First-principles data

| Crystal | Symmetry | Case | Functional | Remark | Result | measured |
|---|---|---|---|---|---|---|
| AlScO3 | Pm-3m | - | PET-OMat-S (machine-learned potential) | - | shear modulus (Hill average) 126.6 GPa; Young's modulus (Hill average) 315.4 GPa; elastic constant C11 384.7 GPa; elastic constant C12 117.6 GPa; elastic constant C44 122.2 GPa; Poisson's ratio (Hill average) 0.246 | AlScO3 (perovskite, Pnma): shear modulus 140 GPa (isotropic aggregate) |
| ScNbO4 | P-4m2, #115 | - | DFT (LDA) | - | hole mass (harmonic mean over directions) 1.321 m_e | - |
| H12CuSnN2O6 | P-1, #2 | - | rev-vdW-DF2 | doubtful | mean electron mass 3.31 m_e | - |
| sillimanite (Al2SiO5) | - | - | MACE-MPA-0 (machine-learned potential) | - | volume 10.7 Å³/atom | volume 10.38 Å³/atom (298 K, diffraction) |
| CoNi2Cu2 | R-3m, #166 | -1.5% biaxial strain in the (0001) plane | DFT-PBEsol | - | strain normal to the (0001) plane 0.953 % | - |
| Sc6InN7 | R-3m, #166 | +1.5% biaxial strain in the (0001) plane | DFT-PBEsol | - | volume 11.6 Å³/atom | - |
| PtPdSe2S2 | - | 2D sheet, +1% uniaxial strain along a shortest lattice vector | PBEsol+SOC | doubtful | ionization energy 5.69 eV | - |
| Mg3Cd3S5Se | P3m1 | - | PET-OMat-S (machine-learned potential) | - | volume 25.2 Å³/atom | - |
| SnSSe | P-3m1, #164 | -2.4% biaxial strain in the (0001) plane, other dimensions held | DFT (LDA) | - | calculated smallest direct gap 0.976 eV | - |
| Bi3SbTe6 | - | 2D sheet | rev-vdW-DF2 | doubtful | electron affinity 4.59 eV | - |
| Sc2Ge2O7 | C2/c, #15 | on the lattice of Ga2Ge2O7 | DFT-PBE | - | calculated band gap 3.98 eV | - |
| WS2 | P63/mmc, #194 | -1.5% uniaxial strain along [1-100] | DFT (LDA) | - | hole mass (harmonic mean over directions) 0.651 m_e | WS2 (single layer, P63/mmc): hole mass 0.4 m_e (monolayer, film, 110 K, ARPES) |
| SrFeO2 | P4/mmm, #123 | spins alternating (100) planes | WC | - | net moment 0.00 μB/atom | - |
| TiN | P63/mmc, #194 | - | DFT-PBEsol | - | density of states within about 0.2 eV of the Fermi level 0.476 states/eV per atom; mean Fermi velocity 4.937 10⁵ m/s | - |
| AgCuBr2 | R3m, #160 | +2.25% uniaxial strain along [0001], other dimensions held | DFT-PBE | - | mean distance to the nearest neighbour 2.550 Å; shortest distance from Ag to its first shell of neighbours 2.711 Å; longest distance from Ag to its first shell of neighbours 2.746 Å | - |
| InCuO | P-42m, #111 | - | MACE-MPA-0 (machine-learned potential) | - | energy of formation -0.53 eV/atom | - |
| SrCaPI | Pmm2, #25 | at 1.5 GPa | DFT-PBEsol | - | calculated band gap 0.74 eV | - |
| Ti4CN | I-4m2, #119 | +0.5% biaxial strain in the (001) plane | rSCAN | - | volume 13.0 Å³/atom | - |
| HfSe2 | - | 2D sheet | DFT-PBE | - | electron affinity 4.94 eV | - |
| ScGaN2 | R-3m | - | r²SCAN+rVV10 | - | elastic Debye temperature 688.1 K | - |
| gray As | R-3m, #166 | +2.4% uniaxial strain along [1-100], other dimensions held | DFT (LDA) | - | energy relative to the unstrained cell 5.920 meV/atom; uniaxial stress, positive in tension 3.789 GPa | - |
| Mg3P2 | P-3m1, #164 | - | DFT-r2SCAN | - | calculated smallest direct gap 2.540 eV | Mg3P2 (Ia-3): band gap 1.6 eV (approximate value) |
| BiAlO3 | R3m | +1.5% uniaxial strain along [11-20] | DFT-HSE06 | - | calculated smallest direct gap 3.995 eV | - |
| MnTe2 | P63/mmc, #194 | - | revPBE | - | net moment 1.00 μB/atom | - |